First-principles data

Within vdW-DF-C09, Nb6TaN7 in R-3m, No. 166 is found to have a density of states within about 0.4 eV of the Fermi level of 0.486 states/eV per atom.
Within PW91, VTi2WO8 in C2/m, No. 12 (under biaxial strain of +1% in the (010) plane, other dimensions fixed) is found to have a density of states within about 0.4 eV of the Fermi level of 0.504 states/eV per atom, a spin polarisation near the Fermi level of 46.59 % and a largest spin moment on one atom of 1.785 μB.
ReMo2WSe8 in P-6m2, No. 187 was studied in PBE+D3(BJ), where its density of states within about 0.4 eV of the Fermi level equals 0.257 states/eV per atom.
Sn3TiS4Te4 in C2/m, No. 12 (shear strain of +1.8% between the [100] and [010] directions) was studied in optB88-vdW, where its density of states within about 0.4 eV of the Fermi level equals 0.416 states/eV per atom, its energy relative to the unstrained cell equals 0.586 meV/atom and its shear stress equals 0.354 GPa.
Within DFT (PBEsol), RuIrCu6Al8 in Cmmm (+1% uniaxial strain along [100]) is found to have a density of states within about 0.4 eV of the Fermi level of 0.305 states/eV per atom.
Within DFT (PBEsol), NiFeB2 in Pmn2_1, No. 31 is found to have a density of states within about 0.4 eV of the Fermi level of 0.420 states/eV per atom.
AlMn2ScC in P4/mmm, No. 123 (ferromagnetic) was studied in DFT-LDA, where its density of states within about 0.4 eV of the Fermi level equals 0.804 states/eV per atom, its spin polarisation near the Fermi level equals -8.65 % and its largest spin moment on one atom equals 1.165 μB.
Al3Ag2Co in P3m1, No. 156 (treated as non-magnetic) was studied in DFT-LDA, where its density of states within about 0.4 eV of the Fermi level equals 0.597 states/eV per atom.
Within r2SCAN meta-GGA, Ti6AlSiC4 in P-6m2 (+3% biaxial strain in the (0001) plane, other dimensions held) (remark: doubtful: the average over energy may be far from the value at the Fermi level itself, and can even change the other way) is found to have a density of states within about 0.4 eV of the Fermi level of 0.314 states/eV per atom.
Within DFT (PBEsol), Al2RuLa3O9 in P4/mmm, No. 123 is found to have a density of states within about 0.4 eV of the Fermi level of 0.186 states/eV per atom.
Within DFT (PBE), VHf2C3 in C2/m, No. 12 is found to have a density of states within about 0.4 eV of the Fermi level of 0.375 states/eV per atom.
IrMn in P4/mmm (+2.4% biaxial strain in the (001) plane) was studied in DFT (PBE), where its density of states within about 0.4 eV of the Fermi level equals 1.004 states/eV per atom and its largest spin moment on one atom equals 2.378 μB.
Rh2CuP2I2 in F-43m, No. 216 was studied in DFT (PBEsol) (remark: doubtful), where its density of states within about 0.4 eV of the Fermi level equals 0.550 states/eV per atom.
Within DFT (PBEsol), Mn2ZnTe3 in P-3m1, No. 164 is found to have a density of states within about 0.4 eV of the Fermi level of 0.337 states/eV per atom and a largest spin moment on one atom of 3.949 μB.
LaAs2 (lanthanum diarsenide) in Cmce, No. 64 was studied in DFT (PBEsol), where its density of states within about 0.4 eV of the Fermi level equals 0.354 states/eV per atom.
Ni7Co2Fe3 in P-4m2, No. 115 ((001) in-plane biaxial strain of +2.4%) was studied in revPBE, where its density of states within about 0.4 eV of the Fermi level equals 0.750 states/eV per atom, its spin polarisation near the Fermi level equals -51.82 % and its largest spin moment on one atom equals 2.838 μB.
WVO5 in Pmn2_1, No. 31 ((001) in-plane biaxial strain of -2.4%) was studied in LAK, where its density of states within about 0.4 eV of the Fermi level equals 0.135 states/eV per atom, its spin polarisation near the Fermi level equals 73.73 % and its largest spin moment on one atom equals 0.891 μB.
MoW2NbSe8 in Pmm2, No. 25 ([001] axis strained uniaxially by -3.6%) was studied in DFT-LDA (remark: doubtful: the average over energy may be far from the value at the Fermi level itself, and can even change the other way), where its density of states within about 0.4 eV of the Fermi level equals 0.285 states/eV per atom.
PtMn3N in R-3m, No. 166 (under 16 GPa pressure) was studied in DFT (PBEsol), where its density of states within about 0.4 eV of the Fermi level equals 1.169 states/eV per atom and its largest spin moment on one atom equals 1.098 μB.
Within PBE+D3(BJ), AlB5P6 in P-62m, No. 189 (under 6 GPa pressure) (remark: doubtful) is found to have a density of states within about 0.4 eV of the Fermi level of 0.118 states/eV per atom.
Within r2SCAN+rVV10, Bi2LaCsO7 in P4/mmm, No. 123 (at the lattice parameters of CsLaNb2O7) (remark: doubtful) is found to have a density of states within about 0.4 eV of the Fermi level of 0.047 states/eV per atom.
Zr4Se5S3 in Cm (on the lattice of Mo4Se5S3) was studied in r2SCAN+D3(BJ), where its density of states within about 0.4 eV of the Fermi level equals 0.364 states/eV per atom.
Fe3RuW2 in Ama2, No. 40 was studied in WC, where its density of states within about 0.4 eV of the Fermi level equals 1.167 states/eV per atom, its spin polarisation near the Fermi level equals 6.02 % and its largest spin moment on one atom equals 1.119 μB.
Ru7IrGe2Si6 in Pm, No. 6 was studied in r2SCAN meta-GGA, where its density of states within about 0.4 eV of the Fermi level equals 0.528 states/eV per atom.
TaGeSi in P2, No. 3 (under 8 GPa pressure) was studied in RPBE, where its density of states within about 0.4 eV of the Fermi level equals 0.330 states/eV per atom.
V2C (divanadium carbide) in Fd-3m, No. 227 was studied in DFT (PBEsol), where its density of states within about 0.4 eV of the Fermi level equals 0.930 states/eV per atom.
Within DFT (PBEsol), NbW2TiO8 in Pmmm, No. 47 ([010] axis strained by +3%, remaining dimensions unchanged) is found to have a density of states within about 0.4 eV of the Fermi level of 0.489 states/eV per atom, an energy relative to the unstrained cell of 16.99 meV/atom and a uniaxial stress, positive in tension of 16.30 GPa.
Ti4S7Te in Pm (-2% biaxial strain in the (001) plane) was studied in DFT-LDA, where its density of states within about 0.4 eV of the Fermi level equals 0.467 states/eV per atom.
Co9NbTaTi in P4mm, No. 99 ((001) in-plane biaxial strain of +1%) was studied in PW91, where its density of states within about 0.4 eV of the Fermi level equals 1.227 states/eV per atom, its energy relative to the unstrained cell equals 2.517 meV/atom and its mean in-plane stress, positive in tension equals 3.326 GPa.
MoWTe4 in Pm, No. 6 (shear strain of +1.5% between the [010] and [001] directions) was studied in rVV10, where its density of states within about 0.4 eV of the Fermi level equals 0.329 states/eV per atom, its energy relative to the unstrained cell equals 0.374 meV/atom and its shear stress equals 0.310 GPa.
ZrFe6Ge6 in P6/mmm (spins ferromagnetic) was studied in DFT-LDA, where its density of states within about 0.4 eV of the Fermi level equals 0.982 states/eV per atom, its spin polarisation near the Fermi level equals -27.03 % and its largest spin moment on one atom equals 1.720 μB. In experiments on ZrFe6Ge6 (P6/mmm), the ordered moment is 1.96 μB (for Fe, 2 K, powder neutron diffraction).
Within DFT (PBE), Ni5FeO6 in C2/m, No. 12 ((001) in-plane biaxial strain of +1%) (remark: not the ground state; doubtful) is found to have a density of states within about 0.4 eV of the Fermi level of 0.593 states/eV per atom and a spin polarisation near the Fermi level of -49.97 %.